Computed values

formula, space group, case, functional, remark, result, experiment
Ca2SiGeO6, Fm-3m, lattice fixed to that of Sr2SiGeO6, r²SCAN, without LO-TO splitting, ω_max(Γ) 832 cm^-1, -
TaVRu2, P4/mmm, -, PBEsol, -, E_form -0.22 eV/atom, -
Zn4TaPN6, Cm, lattice fixed to that of Zn4AsPN6, PBEsol, without LO-TO splitting, ω_max(Γ) 937 cm^-1, -
Sn3Ge3SeSTe4, Cm, -, PET-OMat-S (machine-learned potential), -, G_VRH 15.67 GPa; VRH Young's modulus 39.82 GPa; Poisson's ratio (Voigt–Reuss–Hill average) 0.271; aggregate compressional wave velocity VP 2.954 km/s; vt (polycrystal) 1.657 km/s; Debye temperature ΘD from the average sound velocity 178.7 K, -
Tl2AgIrCl6, P-3m1, -, PET-OMat-S (machine-learned potential), -, C44 1.23 GPa; Poisson's ratio (Voigt–Reuss–Hill average) 0.346; aggregate compressional wave velocity VP 1.686 km/s; vt (polycrystal) 0.819 km/s; Debye temperature ΘD from the average sound velocity 88.06 K, -
Bi2Sb4O8Se, P-1, -, r²SCAN, -, E_form -1.21 eV/atom, -
ZrNb3N4, I4/mmm, -, PET-MAD-S 1.6 (machine-learned potential), -, lowest optical phonon frequency at Γ (imaginary shown as negative) -234.9 cm^-1, -
NiCuZnAl, F-43m, -, PBEsol, -, E_form -0.33 eV/atom, -
La2Ru2GeSi, P4mm, at 8 GPa, r²SCAN, without LO-TO splitting, ω_max(Γ) 366 cm^-1, -
Pb3HgTe4, R3m, lattice fixed to that of Cd3HgTe4, AM05, doubtful, density of electronic states g(E) within roughly 0.2 eV on either side of the Fermi level 0.302 states/eV per atom, -
Zr4C2SSe, P-6m2, -, HSE03+SOC, -, average volume per atom 15.8 Å3/atom, -
W3B2, P4/mbm, -, HISS, -, average volume per atom 11.3 Å3/atom, -
lime (calcium oxide), -, -2% (110) biaxial strain, LDA, -, average volume per atom 12.8 Å3/atom, unstrained CaO (Fm-3m): volume = 13.91 Å³/atom (diffraction)
RbHI2, I4/mcm, -, PBEsol+D3(BJ), -, electron effective mass m* 0.72 m₀, -
CdGaPSe, R3m, -, PBEsol, doubtful, ε∞ (isotropic average) 10.39; zero-frequency electronic refractive index (directional average) 3.223, -
Rb2FeRuO6, R3m, -, MACE-MPA-0 (machine-learned potential), -, Debye temperature ΘD from the average sound velocity 294.8 K, -